- Heusler Co2MnSi (space group Fm-3m, No. 225): BEEF-vdW atomic volume 11 Å³/atom; vs experiment: volume = 11.09 Å³/atom (diffraction)